DFT results

monoclinic O2S2SnSr2 (space group C2/m, monoclinic), point defect Se_S, 1 in 8; DD-r2SCANH; calculated widest gap near the Fermi level: 4.109 eV; calculated gap between filled and empty levels: 4.109 eV
tetragonal SrTiO3 (space group I4/mcm), C substituting for O (4-fold site), 1 in 24; r²SCAN; calculated widest gap near the Fermi level: 1.288 eV; calculated gap between filled and empty levels: 1.288 eV; vs expt.: undoped SrTiO3 (perovskite, I4/mcm): band gap = 3.22 eV (single crystal, 8 K, photoluminescence)
monoclinic ordered HfS0.25Se1.75 (space group Pm, monoclinic); LAK; calculated widest gap near the Fermi level: 0.999 eV; calculated gap between filled and empty levels: 0.999 eV
cubic cadmium sulfide (space group F-43m, cubic), point defect Be_Cd, 1 in 16; DSH; calculated widest gap near the Fermi level: 2.817 eV; calculated gap between filled and empty levels: 2.817 eV; vs expt.: undoped CdS (sphalerite, F-43m): band gap = 2.42 eV (298 K)
trigonal O6SbTeTl (space group P312, trigonal); DD-r2SCANH+SOC; calculated widest gap near the Fermi level: 4.184 eV; calculated gap between filled and empty levels: 4.184 eV
Cu2InGaS4 (space group I-42m), Ag substituting for Cu, 12.5% Ag; r²SCAN; calculated widest gap near the Fermi level: 0.580 eV; calculated gap between filled and empty levels: 0.580 eV
K2SrSnBr6 (space group R3), Pb substituting for Sn, 1 in 4; DD-r2SCANH; calculated widest gap near the Fermi level: 5.653 eV; calculated gap between filled and empty levels: 5.653 eV
Sb2SeTe2, neutral point defect Te_Sb (next to 2 Se and 4 Te) in a sheet, 20-atom cell; LAK (remark: doubtful: the moment doesn't fit the electron count, so bands are partly filled on this k-mesh); calculated widest gap near the Fermi level: 0.293 eV; calculated gap between filled and empty levels: 0.000 eV
chalcopyrite BCuS2, point defect Ti_Cu, 10% Ti; HSE; calculated widest gap near the Fermi level: 1.161 eV; calculated gap between filled and empty levels: 0.064 eV; net spin moment of the cell: 2.978 μB; largest spin moment on one atom: 1.729 μB; vs expt.: BCuS2 (I-42d): optical gap = 3.61 eV (at an unstated temperature, by diffuse reflectance, on a powder)
Ca2I6Mn, point defect Br_I in a sheet, 1 in 24; HSE; calculated widest gap near the Fermi level: 4.319 eV; calculated gap between filled and empty levels: 4.319 eV; net spin moment of the cell: 20 μB; largest spin moment on one atom: 4.724 μB
trigonal LiNaTe2Zn (space group P3m1, trigonal), point defect Hg_Na, 1 in 9; r2SCAN+D4 (remark: doubtful: the moment doesn't fit the electron count, so bands are partly filled on this k-mesh); calculated widest gap near the Fermi level: 0.669 eV; calculated gap between filled and empty levels: 0.000 eV
tetragonal silver aluminum telluride (space group I-42d, tetragonal), point defect Mo_Al, 1 in 8; LDA (remark: doubtful); calculated widest gap near the Fermi level: 0.406 eV; vs expt.: undoped AgAlTe2 (chalcopyrite, I-42d): band gap = 2.2 eV